Simulation summary

| crystal | space group | system | functional | result | observed |
|---|---|---|---|---|---|
| ordered In0.5Al0.5BO3 | R-3 | - | r2SCAN | net magnetization 0.00 Bohr magnetons per atom | - |
| BaCu2O2 | I41/amd | - | r2SCAN | V/N 16.5 Å3/atom | volume = 16.48 Å³/atom (diffraction) |
| chalcopyrite zinc silicon phosphide | I-42d | (1 0 2) facet | r2SCAN | specific surface energy 1.01 J m-2 | - |
| ordered Na0.25Li0.75NH2 | I-4 | - | r2SCAN+rVV10 | net magnetization 0.00 Bohr magnetons per atom | - |
| MgNi2P4 | Fddd | u: 9.2, double counting: fixed, bands: r2scan, kelvin: 600 | r2SCAN+DMFT at 600 K with U = 9.2 eV and a fixed double counting, paramagnetic | calculated paramagnetic-phase band gap from dynamical mean-field theory 0.0 eV; DMFT mass enhancement 1.18; Sommerfeld coefficient γ per formula unit from DMFT 8.7 mJ/(mol K²); maximum single-axis long-lived local moment of the paramagnetic phase from DMFT 0.07 Bohr magnetons; largest DMFT instantaneous local moment m_inst along the spin quantisation axis 0.95 Bohr magnetons | - |
| beta-gold monoselenide | - | - | optB86b-vdW | ΔE_f -0.05 eV/atom | formation enthalpy = -8.36 kJ/mol (with 3–5% of the gold replaced by silver, at 298 K, by solid-state galvanic cells) |
| copper tetraborate | Cmcm | - | r2SCAN+U | V/N 7.5 Å3/atom | - |
| ordered Ba0.75Sr0.25O | Amm2 | - | r2SCAN | V/N 20.4 Å3/atom | - |
| Cu2Sc2O5 | Pna21 | - | HSE06 | calculated E_gap 3.51 eV | - |
| MgSnO3 | Pm-3m | - | HSE06 | calculated lowest direct bandgap 3.67 eV | - |
| Ca2CuNiN2 | Pmmm | - | r2SCAN | shear modulus G 56 GPa; Young's modulus 144 GPa | - |
| Y3Ru | Pnma | - | r2SCAN+DMFT at 600 K with a fixed double counting | magnetic-ion character at the poorer band edge in DMFT, set to 0 if gapless or if a wide band determines the gap 0.00 % | - |
| Sr2ScRuO6 | C2/m | - | HSE06 | calculated E_gap 2.04 eV | - |
| Co(NO3)2·2H2O | P21/c | - | r2SCAN+U+rVV10 | maximal altermagnetic spin-splitting energy 0.08 eV; average altermagnetic (AM) splitting of opposite-spin bands 0.013 eV; E(lowest non-altermagnetic order) − E(lowest altermagnetic order) 0.0 meV per magnetic atom | - |
| BeCdSi2P4 | I-42m | - | r2SCAN | V/N 18.7 Å3/atom | - |
| TiVP | Pnma | - | r2SCAN+rVV10, harmonic | lowest zone-center optical phonon frequency from r2SCAN (imaginary modes shown as negative) 169 cm-1; highest Γ-point phonon frequency without LO-TO splitting (r2SCAN) 476 cm-1; lowest phonon frequency at cell-doubling wave vectors from r2SCAN (negative values denote imaginary modes) 99 cm-1; largest-magnitude imaginary frequency in the r2SCAN phonon spectrum (shown as negative, 0 if none) 0 cm-1; highest lattice vibrational frequency from the r2SCAN meta-GGA 476 cm-1; r2SCAN phonon frequency averaged over all modes 296 cm-1 | - |
| K2Ag4S3 | C2/m | - | HSE06 | net magnetization 0.00 Bohr magnetons per atom | - |
| delafossite copper tantalum nitride | - | - | r2SCAN | V/N 12.4 Å3/atom | volume = 12.38 Å³/atom (293 K, diffraction) |
| YFe6Ga6 | Immm | (101) surface | r2SCAN | specific surface energy 1.65 J m-2 | - |
| TiNb2C2 | C2/c | (1 3 1) facet | r2SCAN | work function Φ 3.93 eV | - |
| calcium chromate | I4_1/amd | - | r2SCAN | shear modulus G 31 GPa; Young's modulus 82 GPa | - |
| CuCrTeO6 | P4_2nm | - | HSE06 | calculated lowest direct bandgap 0.95 eV | - |
| BiMnVO5 | P-1 | - | r2SCAN+U | B_0 54 GPa | - |
| TaPt3 | Pm-3m | no spin | r2SCAN | mass density 20.32 g/cc; atomization energy per atom 6.82 eV/atom; density of states at the Fermi level 1.305 per eV per atom | - |